First-principles data

half-Heusler ScNiSb [F-43m] by r2SCAN meta-GGA => V/N 18.7 Å³/atom
Ba3 F3 Hf3 Na1 O8 [P4/nmm], ISPIN = 1 by r2SCAN+rVV10 => heat of formation -3.73 eV/atom
Be1 Ca8 O48 Ru8 Sr8 Y7 [P1] by r2SCAN meta-GGA (remark: the magnetic order is undecided) => highest magnetic moment on any atom 1.57 μ_B, magnetisation μ$_{0M}$ 0.00 T, FM stabilisation energy against the most favourable competing order -23 meV per magnetic atom
Re1 Te2 [P-1] by r2SCAN+rVV10 => net magnetic moment μ 0.00 μB/atom
Bi1 Ca1 O6 Sr1 Ta1 [P2$_{1}$], (010) surface by r2SCAN meta-GGA => surface energy σ 1.04 J m⁻²
BaSrHfSnO6 [F-43m], (110) surface by r2SCAN meta-GGA => surface energy σ 1.46 J m⁻²
Mn1 O6 Rb2 Te1 [P-3m1] by r2SCAN+U => elastic shear modulus 16 GPa, tensile modulus 42 GPa
S2 Zn1 [Pa-3] by HSE06 hybrid DFT => calculated minimum direct energy gap 2.86 eV
Ba4 In1 Nb2 O12 Zn1 [P4/mmm], (102) surface by r2SCAN meta-GGA => surface energy σ 1.01 J m⁻²
Th3ZrO8 [R-3m], (0001) surface by r2SCAN meta-GGA => surface energy σ 0.87 J m⁻²
Cr2 Li2 O7 [C2/c] by r2SCAN meta-GGA => heat of formation -1.98 eV/atom
Cu1 Mo3 S8 V1 [P2$_{1}$/c] by r2SCAN meta-GGA => bulk elastic modulus 70 GPa
Al2 As4 Be1 Cs2 Li2 [Ibam] by r2SCAN+rVV10 => net magnetic moment μ 0.00 μB/atom
C4 La1 Th3 [Pm-3m] by r2SCAN+rVV10 => bulk elastic modulus 136 GPa
Os1 Ru1 Te4 [P2$_{1}$2$_{1}$2], (010) surface by r2SCAN+rVV10 => surface energy σ 1.33 J m⁻²
Co3 Pd2 Ru1 [R3m] by r2SCAN meta-GGA => heat of formation 0.10 eV/atom
Cu3 La1 [Cmcm], (010) surface by r2SCAN+rVV10 => surface energy σ 0.81 J m⁻²
Ga1 In3 O6 [R3] by HSE06 hybrid DFT => net magnetic moment μ 0.00 μB/atom
K2 Te2 Zn1 [Ibam] by r2SCAN meta-GGA => bulk elastic modulus 19 GPa
Bi3 Cl4 Mo1 Nb1 O8 [P2$_{1}$/m] by r2SCAN+rVV10 => calculated minimum direct energy gap 1.54 eV, calculated E$_{g}$ (with SOC) 1.13 eV
Cd1 Ge1 Li2 O4 [Pc] by r2SCAN meta-GGA => mass per unit volume 4.61 g/cm³, E$_{hull}$ (compound itself excluded from the hull) 15 meV per atom, E$_{coh}$ per atom 4.33 eV/atom
Ca1 Se2 Tl2 [P-3m1] by rev-vdW-DF2 => mass per unit volume 6.60 g/cm³, E$_{hull}$ (compound itself excluded from the hull) 18 meV per atom
Ag1 Ba2 Ga1 O4 [P4/mmm], (210) surface by r2SCAN meta-GGA => ionisation energy 4.05 eV
Hf5In2B8 [P-6m2] by r2SCAN meta-GGA => mass per unit volume 10.73 g/cm³, E$_{hull}$ (compound itself excluded from the hull) 30 meV per atom, E$_{coh}$ per atom 6.62 eV/atom, density of states at the Fermi energy 0.30 per eV per atom
Cd1 Hf1 O8 Rb4 Y2 [C2/m] by r2SCAN+rVV10 => mass per unit volume 6.03 g/cm³, E$_{hull}$ (compound itself excluded from the hull) 21 meV per atom, E$_{coh}$ per atom 5.36 eV/atom
PtSnGe [F-43m], temperature: 1200 by PET-MAD, by classical dynamics => mean linear thermal expansion coefficient from 300 to 1200 K by molecular dynamics with a universal interatomic potential 15.4 ×10⁻⁶ K⁻¹
Ge1 O6 Sn2 [P-42$_{1}$m] by r2SCAN meta-GGA => net magnetic moment μ 0.00 μB/atom
As4 Cd1 In2 Sn1 [I-42m], H$_{i}$ center by a hydrogen-like model (on r2SCAN's band mass) (remark: a hydrogen-like estimate) => E$_{C}$ − E$_{D}$ 0.00 eV, depth of the defect's deepest level from the nearer band edge 0.00 eV
B1 N1 [P-62c] by r2SCAN+D4 => calculated minimum direct energy gap 4.67 eV [expt.: B1 N1 (hexagonal layered, P63/mmc): smallest direct gap = 6.36 eV (film, 300 K, photocurrent excitation spectroscopy)]
Ag2CdSiO4 [Pc] by r2SCAN meta-GGA => heat of formation -1.49 eV/atom
Si3O3(PO4)2 [P-3c1] by r2SCAN+rVV10 => mass per unit volume 2.64 g/cm³, E$_{hull}$ (compound itself excluded from the hull) 23 meV per atom, E$_{coh}$ per atom 6.03 eV/atom
Cd1 Rh2 S4 [Fd-3m], (110) surface by r2SCAN meta-GGA (remark: may be polar) => surface energy σ 1.08 J m⁻²